Simulation summary

r²SCAN run on HgTe (F-43m), +1.5% biaxial strain in the (110) plane, other dimensions held finished: mean NN distance = 2.873 angstrom, minimum first-shell distance around Hg = 2.873 angstrom, longest Hg–X distance (X = first-shell neighbor) = 2.878 angstrom
WC run on Sr2HfZrO6 (I4/m, no. 87) (remark: doubtful) finished: hole effective mass mh* harmonically averaged over directions = 2.514 m_0
r2SCAN+D3(BJ)-ATM run on alpha-Bi2SeO5 finished: average volume per atom = 15.9 Å^3/atom [experiment: volume = 15.91 Å³/atom (293 K, diffraction)]
r2SCAN+D3(BJ) run on Ti2Al (Cmcm, no. 63) finished: average volume per atom = 16.1 Å^3/atom
SOGGA11 run on V6InSb (Pm-3, no. 200) finished: average volume per atom = 16.0 Å^3/atom
HSE06 run on LiCuSe (P-6m2, no. 187) finished: ρ_calc = 4.548 g/cm^3, mean NN distance = 2.566 angstrom, lattice constant a = 4.046 angstrom, length of lattice vector c = 3.850 angstrom, average distance from the Li site to its 12 nearest neighbors = 3.027 angstrom
PBEsol run on cesium hafnium bromide (R-3m, no. 166) finished: wavenumber of the lowest-lying optical phonon at the Brillouin zone centre (negative if imaginary) = 28.99 cm-1, ⟨ε∞⟩ = 3.526, zero-frequency electronic refractive index (directional average) = 1.878, double refraction (ne − no) = 0.000
PBE0 run on CdHg3SSeTe2 (Cm, no. 8) (remark: doubtful: it includes the strain energy of another functional's geometry) finished: excess enthalpy over a mechanical mixture of P-42m Cd4SSeTe2 and P-42m Hg4SSeTe2 = 5.773 meV per atom
PET-MAD-S 1.6 (machine-learned potential) run on Cs4Li4Te3Se (I4mm, no. 107) finished: average volume per atom = 33.6 Å^3/atom
r²SCAN run on AuIn3 (Pmm2, no. 25) finished: average DOS within approximately ±0.2 eV of the Fermi level = 0.406 states/eV per atom, average Fermi velocity = 13.02 10⁵ m/s
PBEsol run on ZnGeAs2 (R3m) finished: ρ_calc = 5.303 g/cm^3, mean NN distance = 2.414 angstrom, lattice constant a = 4.010 angstrom, length of lattice vector c = 19.42 angstrom, average distance from the Ge site to its 4 nearest neighbors = 2.498 angstrom [experiment: ZnGeAs2 (chalcopyrite, I-42d): density = 5.32 g/cm³]
HSE06 run on Ag2ZnSiSSe3 (Cm, no. 8) (remark: without LO-TO splitting) finished: ω_max(Γ) = 476 cm-1
evGW0@r2SCAN run on YSc6AlN8 (Cmmm, no. 65) finished: calculated energy band gap = 1.08 eV
rev-vdW-DF2 run on YLuRu4Ge2Si2 (Amm2) finished: average volume per atom = 17.0 Å^3/atom
HISS run on Ag2MgGeSe2Te2 (C2) finished: CBM effective mass = 0.16 m_0
SevenNet-l3i5 (machine-learned potential) run on WRu3Si4 (R3, no. 146) (remark: without LO-TO splitting) finished: ω_max(Γ) = 413 cm-1
r²SCAN run on La2PtRhP2 (P-6m2, no. 187) finished: ρ_calc = 8.435 g/cm^3, mean NN distance = 2.656 angstrom, lattice constant a = 4.172 angstrom, length of lattice vector c = 8.327 angstrom, average distance from the Rh site to its 3 nearest neighbors = 2.409 angstrom
HSE06 run on CaMgRh2O2 (Fmmm) (remark: without LO-TO splitting) finished: ω_max(Γ) = 710 cm-1
r²SCAN run on Ag2Ga2SeSTe2 (C2), +0.5% biaxial strain in the (001) plane finished: average volume per atom = 26.7 Å^3/atom
MACE-MPA-0 (machine-learned potential) run on ZnNbF6 (P312) finished: wavenumber of the lowest-lying optical phonon at the Brillouin zone centre (negative if imaginary) = 99.15 cm-1
HSEsol run on Nb5Ag (Cmmm, no. 65), under uniaxial strain of -1.5% in the [100] direction finished: average DOS within approximately ±0.2 eV of the Fermi level = 0.729 states/eV per atom
PBEsol run on CdInAsS (R3m, no. 160) (remark: without LO-TO splitting) finished: ω_max(Γ) = 272 cm-1
PBEsol run on HfVSn (I4/mmm, no. 139) finished: average DOS within approximately ±0.4 eV of the Fermi level = 0.674 states/eV per atom
r2SCAN+D3(BJ) run on Rh (R-3m) finished: average volume per atom = 13.6 Å^3/atom [experiment: Rh (Fm-3m): volume = 13.75 Å³/atom (diffraction)]